DFT results

Q: What does GW (G0W0 from PBE) give for LaYAl2O6 in P-3m1?
A: The calculated band gap is 5.05 eV.

Q: What does DFT (r2SCAN) give for Pb₂SnTiO₆ in P4mm (remark: doubtful: it includes the strain energy of another functional's geometry)?
A: The formation energy from the elements is -2.12 eV per atom.

When GaN (P63mc) is measured, the formation enthalpy is -0.85 eV/atom.
Task: estimate the PET-OMAD-S (machine-learned potential) result for gallium mononitride in P6₃/mmc.
Answer: formation energy from the elements -0.04 eV per atom

Task: estimate the DFT (LDA) result for Rb₂AgSb in Cmcm (+1.6% biaxial strain in (100), no Poisson relaxation).
Answer: electron effective mass 0.20 m₀

Q: What does PBEsol+D3 give for Mg₃Cd₄SeTe₆ in Cm?
A: The cell volume per atom is 31.7 Å3/atom.

Experiment gives TaB (Cmcm) a volume of 11.21 Å³/atom (diffraction).
Task: estimate the optB88-vdW result for tantalum monoboride in Fm3̄m.
Answer: cell volume per atom 12.1 Å3/atom

Measurements on AgCrS2 (R3m) find an ordered moment of 2.66 μB (for Cr, 1.5 K, neutron powder diffraction).
Task: estimate the LDA+SOC result for silver chromium disulfide in R3m (ferromagnetic configuration).
Answer: highest spin magnetic moment among all atomic sites 2.644 μ_B

Task: estimate the HSE06@PBE result for caesium aluminium hydride in I4̄m2.
Answer: calculated band gap 5.59 eV

Q: What does MACE-MPA-0 (machine-learned potential) give for RhCd₂ in P4/mmm?
A: The compression modulus is 70 GPa.

Task: estimate the MACE-MPA-0+D3(BJ) (machine-learned potential) result for LiNaO in P4/nmm (under biaxial strain of -0.8% in the (001) plane).
Answer: strain-induced change in total energy 0.508 meV per atom and average of the two in-plane principal stresses (tension taken as positive) -1.069 GPa

Task: estimate the DFT-PBEsol result for Cu2InAlO4 in C2/m.
Answer: electron effective mass 0.52 m₀

Task: estimate the PBE+D3(BJ) result for ordered InSe₀.₅S₀.₅ in Pm.
Answer: shortest S–neighbor distance in the first coordination shell 2.540 Å and longest S–neighbour distance in the first coordination sphere 2.554 Å

Q: What does DFT (LDA) give for Sc₂V₂GeSi in P4mm (-2% [100] uniaxial strain)?
A: The calculated band gap is 0.00 eV.

Task: estimate the revPBE result for CdPbSi2O7 in C2.
Answer: cell volume per atom 13.4 Å3/atom

Q: What does PET-MAD-S 1.6 (machine-learned potential) give for NbCu in P4/nmm?
A: The formation energy from the elements is 0.09 eV per atom.

Q: What does DFT-PBE give for YSc₂Al₂N₅ in R3̄m?
A: The electron effective mass is 0.32 m₀.